lithium cadmium antimonide (Li₂CdSb) (Fm3̄m); PBE (remark: doubtful); average DOS within approximately ±0.2 eV of the Fermi level: 0.261 states/eV per atom; mean magnitude of the group velocity on the Fermi surface: 9.919 10⁵ m/s
bismuth iron oxide (BiFeO₃) (R3m); LAK; average DOS within approximately ±0.2 eV of the Fermi level: 0.132 states/eV per atom; DOS spin polarization near EF: -11.62 %; largest atomic spin magnetic moment: 4.209 μ_B; vs experimental value: BiFeO3 (R3c): ordered moment = 3.9 μB (for Fe, give or take 0.2, including the spin that spreads onto neighbouring oxygen, at 5 K, by inelastic neutron scattering, on a single crystal)
cobalt tin hydride (CoSnH₃) (Cmcm), at 4 GPa; optB88-vdW; average DOS within approximately ±0.2 eV of the Fermi level: 0.385 states/eV per atom
hafnium rhodium germanide (HfRhGe) (P6̄2m), at 2 GPa; AM05; average DOS within approximately ±0.2 eV of the Fermi level: 0.656 states/eV per atom
PbGe3 (P3m1), on the lattice of SnGe3; LDA; average DOS within approximately ±0.2 eV of the Fermi level: 0.168 states/eV per atom; mean magnitude of the group velocity on the Fermi surface: 4.630 10⁵ m/s
ZrSnP₂I₂ (Pm); optB88-vdW (remark: doubtful); average DOS within approximately ±0.2 eV of the Fermi level: 0.339 states/eV per atom
intermetallic CoNi₂Pd (P3m1); PBEsol; average DOS within approximately ±0.2 eV of the Fermi level: 1.406 states/eV per atom; mean magnitude of the group velocity on the Fermi surface: 2.425 10⁵ m/s; DOS spin polarization near EF: -75.14 %; largest atomic spin magnetic moment: 1.818 μ_B; Drude ħω_p (rms average over x, y and z): 5.928 eV; ħω_p,ab: 6.208 eV
TaWCrN3 (P3m1); r2SCAN+rVV10; average DOS within approximately ±0.2 eV of the Fermi level: 0.424 states/eV per atom; DOS spin polarization near EF: 13.81 %; largest atomic spin magnetic moment: 2.066 μ_B